NaLi2Bi in Fm-3m; r2SCAN+rVV10; K_0 28 GPa
cubic SnY3N4 in Pm-3m, cubic; DFT-r2SCAN; K_0 156 GPa
cubic Co3ZnTe4 in P-43m, cubic; DFT-r2SCAN; K_0 49 GPa
beta-SbO2 in C2/c; r2SCAN+rVV10; K_0 109 GPa; vs experimental value: bulk modulus 105 GPa (powder, 296 K, synchrotron XRD in a diamond anvil cell)
Sc15Ru20In4Ga in P1; DFT-r2SCAN; K_0 158 GPa
orthorhombic CrHoO3 in Pnma, orthorhombic; r2SCAN+U; K_0 213 GPa
rhombohedral HgAsP in R3m, rhombohedral; r2SCAN+rVV10; K_0 30 GPa
orthorhombic GaMn2Ge2N5 in C222, orthorhombic; DFT-r2SCAN; K_0 175 GPa